DFT results

A (100)-oriented surface of orthorhombic Ag3TaS4 (silver tantalum sulfide) [Pnma, #62] was studied in r2SCAN+rVV10, where its ionization potential equals 6.02 eV. Within r²SCAN, monoclinic Hg2TeF5 [Cm, #8] is found to have a width of the clear window above the lowest plasmon of 2.08 eV, a width of the hyperbolic range of photon energy of 2.80 eV, a chroma C* of 5, a lightness L* of 67, a redness a* of 0.00 and a yellowness b* of 5. Within r2SCAN+rVV10, tetragonal In5AsP4 [I-4, #82] (temperature: 300) is found to have a lattice thermal conductivity along c at 300 K by the Boltzmann equation in r2SCAN of 36.51 W/(m K). Within r²SCAN, monoclinic CaNb2O6 (calcium niobium oxide) [C2/m, #12] is found to have a volume of 13.8 Å³ per atom. As measured, CaNb2O6 (Pbcn) has a volume of 12.41 Å³/atom (diffraction). Within r²SCAN, a (11-23)-oriented surface of hexagonal Ba2Sn intermetallic [P63/mmc, #194] is found to have a surface energy of 0.50 J/m². trigonal SnTa2O6 (tin tantalum oxide) [P-31m, #162] was studied in r2SCAN+rVV10, where its energy of formation equals -2.69 eV per atom. Within r2SCAN+rVV10, monoclinic Tl6Se3I [P21/m, #11] is found to have a width of the hyperbolic range of photon energy of 0.18 eV, a chroma C* of 3, a lightness L* of 65, a redness a* of 0.00, a yellowness b* of -3 and a least plasma energy over polarisations of 0.97 eV. A (100)-oriented surface of tetragonal AgInGeTe4 [I-4, #82] was studied in r²SCAN, where its surface energy equals 0.33 J/m². rhombohedral AgPd2Al5O10H2 [R-3m, #166] was studied in r2SCAN, for the best-conducting or the mean polarisation, where its photon energy at which transitions between bands give an ε2 of 1 for the best-conducting or the mean polarisation equals 0.65 eV. orthorhombic FeSb2 (iron antimonide) [Pnnm, #58] was studied in r²SCAN, where its net moment equals 0.00 μB per atom. monoclinic Au2SbAsTe2 [P21/c, #14] was studied in HSE, where its calculated least direct gap equals 0.77 eV. Within r2SCAN+rVV10, tetragonal LaThAs2 (lanthanum thorium arsenide) [P4/mmm, #123] is found to have an energy of formation of -1.74 eV per atom. Within r2SCAN+U, hexagonal WBO3 [P63/m, #176] is found to have a density of 6.82 g/cm³ and an energy above competing phases of 163 meV/atom. monoclinic Al2O3 (aluminum oxide) [C2/m, #12] (temperature: 300) was studied in Boltzmann equation in PET-MAD, on a structure that the potential relaxed and DFT didn't, where its mean lattice thermal conductivity at 300 K by the Boltzmann equation in a learned potential equals 36.19 W/(m K), its lattice thermal conductivity in its best direction at 300 K by the Boltzmann equation in a learned potential equals 45.49 W/(m K), its lattice thermal conductivity in its worst direction at 300 K by the Boltzmann equation in a learned potential equals 25.71 W/(m K), its ratio of the best direction's lattice thermal conductivity to the worst's at 300 K by the Boltzmann equation in a learned potential equals 1.77, its mean lattice thermal conductivity with one isotope of each element at 300 K by the Boltzmann equation in a learned potential equals 36.26 W/(m K) and its mean width of the phonons, as a share of their frequency, at 300 K by the Boltzmann equation in a learned potential equals 0.73 %. Experiment gives Al2O3 (phase not stated) a thermal conductivity of 0.29 W/(cm K), or 29 W/(m K) (ceramic, 293 K, 99% pure). A (213)-oriented surface of tetragonal Pd2AgHg intermetallic [I4/mmm, #139] was studied in GGA-PBEsol, where its work function equals 4.75 eV. Within GGA-PBEsol, a (40-1)-oriented surface of monoclinic Ca5Sm2Rh intermetallic [C2/m, #12] is found to have a surface energy of 0.52 J/m².